DFT results

Crystal & Space group & System & Functional & Remark & Formation energy [eV/atom] & experimental value \\
\hline
Ta₂NbSnTe₄Se₄ & - & two-dimensional crystal & DFT-PBE & - & -0.41 & - \\
hexagonal NaBaPdH₃ & P6₃/mmc, #194 & - & MACE-MPA-0 (machine-learned potential) & - & -0.45 & - \\
orthorhombic Fe₂Co₃PtNi₂ & Pmmm, #47 & - & AM05 & doubtful: it includes the strain energy of another functional's geometry & -0.07 & - \\
GdCo5 & P6/mmm & - & DFT-PBEsol & - & -0.06 & - \\
WS2 & P63/mmc & - & PET-OMat-S+D3(BJ) (machine-learned potential) & - & -0.95 & formation enthalpy -259.4 kJ/mol (hexagonal, 298 K) \\
triclinic HfZr₃O₄S₂Te₂ & P1, #1 & - & DFT (LDA) & - & -2.51 & - \\
tetragonal lithium thiophosphate & I4̄2m, #121 & - & PBE+D3(BJ) & - & -1.05 & - \\
vacancy-ordered double perovskite Cs2SnCl6 & Fm-3m & - & SevenNet-0 (machine-learned potential) & - & -1.62 & - \\
trigonal TiMo₃C₂N₂ & P3̄m1, #164 & - & DFT-r2SCAN & - & -0.66 & - \\
monoclinic Pt₂GeSi & Pm, #6 & - & DFT (LDA) & doubtful: it includes the strain energy of another functional's geometry & -0.60 & - \\
rhombohedral ScInAl₂O₆ & R3, #146 & - & DFT-PBEsol & - & -2.82 & - \\
Bi4Sb4Se6Te5S & Pm & - & PET-MAD-S 1.6+D3(BJ) (machine-learned potential) & - & -0.33 & - \\
rhombohedral PdNi₄ & R3̄m, #166 & - & MACE-MPA-0 (machine-learned potential) & - & 0.07 & - \\
NiAs-type lanthanum monoiodide & - & - & PET-OMat-S (machine-learned potential) & - & -1.18 & - \\
orthorhombic CoCrS₂Br₂ & Pmm2, #25 & two-dimensional crystal, 1 layer & rev-vdW-DF2 & - & -0.68 & - \\
monoclinic In₂GaAsP₂ & Cc, #9 & - & PET-OMat-S (machine-learned potential) & - & -0.27 & - \\
tetragonal Si₃CGe₂ & I4̄m2, #119 & - & DFT-PBEsol & - & 0.36 & - \\
monoclinic HfTi₂VO₈ & Cm, #8 & - & TPSS & doubtful: it includes the strain energy of another functional's geometry & -2.98 & - \\
orthorhombic Mn₂CoIrSi₂ & Pmc2₁, #26 & - & PET-OMat-S (machine-learned potential) & - & -0.50 & - \\
hexagonal Fe₆AsP₂ & P6̄, #174 & - & PET-OMat-S (machine-learned potential) & - & -0.34 & - \\
rhombohedral Al₃InN₂P₂ & R3m, #160 & - & SevenNet-l3i5 (machine-learned potential) & - & -0.50 & - \\
1T-tantalum disulfide & - & - & DFT-PBE & doubtful: it includes the strain energy of another functional's geometry & -1.02 & TaS2 (P63/mmc): formation enthalpy -354 kJ/mol (powder, Kubaschewski's thermochemical tables) \\
monoclinic GaTe & C2/m & - & PET-OMAD-S+D3(BJ) (machine-learned potential) & - & -0.26 & formation enthalpy -78.8 kJ/mol (298 K, calorimetry) \\
HfSeS & - & sheet & DFT-PBE & - & -1.46 & - \\